Compound; Symmetry; Case; Functional; Remark; Result; experiment
monoclinic Pb3ZnSeTe3; Pm; -; r²SCAN; -; calculated smallest direct gap 1.292 eV; -
B2 PtAl; Pm-3m; -; r²SCAN; -; density of states within about 0.4 eV of the Fermi level 0.310 states/eV per atom; -
hexagonal Ni2Ge (dinickel germanide); P6_3/mmc; (11-20)-plane biaxial strain: +0.5%; GGA-PBEsol; -; "density of states within about 0.2 eV of the Fermi level 0.611 states/eV per atom; energy relative to the unstrained cell 0.487 meV/atom; mean in-plane stress, positive in tension 1.209 GPa"; -
rocksalt gallium nitride; -; (111)-plane biaxial strain: -1%; GFN1-xTB (tight binding); without LO-TO splitting; highest zone-center phonon 119 cm-1; unstrained GaN (F-43m): highest zone-centre phonon 552 cm⁻¹
Hg2GaAl; C2/m; -; DFT-LDA; -; formation energy -0.13 eV/atom; -
L21 FeCo2Ga; -; -; r²SCAN; -; lowest optical phonon at the zone centre (negative if imaginary) 225.6 cm⁻¹; -
tetragonal intermetallic AgAuIn2; P4/mmm; pressurized to 10 GPa; HSE; -; lowest optical phonon at the zone centre (negative if imaginary) 71.66 cm⁻¹; -
tetragonal MgZnGeS4; I-4; [110] axis strained uniaxially by -2.4%; r2SCAN+SOC; -; volume 21.5 Å³/atom; -